Simulation summary

According to r2SCAN meta-GGA, In3Ga4Sb7 in R3m, rhombohedral has a mean atomic volume of 31.6 Å³ per atom.

According to MACE-MPA-0 (machine-learned potential), SrCuRuGe2 in I-4m2, tetragonal has a mean atomic volume of 19.3 Å³ per atom.

According to HSE06 hybrid DFT, SnGe4Se4Te in R3m, rhombohedral ((0001) plane strained biaxially by +1.5%, remaining dimensions unchanged) has a theoretical band gap Eg of 0.61 eV.

According to HSE06 hybrid DFT, ScInW2O8 in P-3m1 (at 4 GPa) has a theoretical band gap Eg of 3.57 eV.

According to DFT-LDA, Mg2Zn2Se3Te in Cm, monoclinic has a theoretical band gap Eg of 1.21 eV.

According to SCAN, LaAgZnIn in F-43m, cubic has a DOS near EF (about ±0.2 eV) of 0.374 states/eV per atom and an average band velocity magnitude at EF of 8.281 10⁵ m/s.

According to Stillinger-Weber (force field), Cd5SSeTe3 in R3m, rhombohedral has a mean atomic volume of 30.7 Å³ per atom.

According to r2SCAN+SOC, Tb2O2S in P-3m1 has a largest on-site spin moment of 5.800 μ_B and a largest absolute orbital contribution to an atom's magnetic moment of 0.425 μ_B. In experiments on Tb2O2S (P-3m1), the ordered moment is 7.2 μB (single crystal, for Tb, 4.2 K, single-crystal neutron diffraction).

At the DFT (PBEsol) level, YC2 in C2/m shows a mean atomic volume of 12.8 Å³ per atom. Experimentally, YC2 (I4/mmm) has a volume of 13.95 Å³/atom (diffraction).

At the r2SCAN meta-GGA level, HfPb2 in P4/nmm, tetragonal (with the lattice vectors of HfSb2) shows a mean nearest-neighbour distance of 2.975 Å and a mean first-shell distance at the Pb site of 3.025 Å.

According to HSE06 hybrid DFT, V3C2N in Immm, orthorhombic ((001) plane strained biaxially by +1.5%, remaining dimensions unchanged) (remark: without LO-TO splitting) has a top zone-centre optical mode of 695 cm-1.

According to PET-OMat-S+D3(BJ) (machine-learned potential), TeS2 in R-3m, rhombohedral (+3.6% [11-20] uniaxial strain) has an E(ε) − E(0) of 6.103 meV atom⁻¹ and a stress along the uniaxial loading direction (positive for tension) of 2.179 GPa.